Simulation summary

Experiment gives Au3Zn (Cmce) a volume of 16.26 Å³/atom (diffraction). optB86b-vdW gives Au3Zn in P-6m2, #187 a mean atomic volume of 17 Å³ per atom.
DFT-LDA gives ordered HgSe0.8Te0.2 in R3m, #160 (+2.4% [0001] uniaxial strain) a mean atomic volume of 30 Å³ per atom.
vdW-DF-cx gives Tl2Pb2S3 in C2/m, #12 (ε_biax = +2% in the (001) plane) a mean atomic volume of 29 Å³ per atom.
r2SCAN meta-GGA gives NbTi2AlB in P4/mmm, #123 a mean atomic volume of 16 Å³ per atom.
PET-OMAD-S (machine-learned potential) predicts that LaGa2Ge2 in I4/mmm, #139 has a mean atomic volume of 21 Å³ per atom.
r2SCAN+SOC predicts that Ta2Nb3Ge in R-3m, #166 has a mean atomic volume of 18 Å³ per atom.
r2SCAN meta-GGA predicts that Sr2SiF8 in C2/m, #12 (+3% [001] uniaxial strain) has a mean atomic volume of 14 Å³ per atom.
HSE06 hybrid DFT predicts that Pt4NiPd3Si4 in I-42m, #121 has a mean atomic volume of 14 Å³ per atom.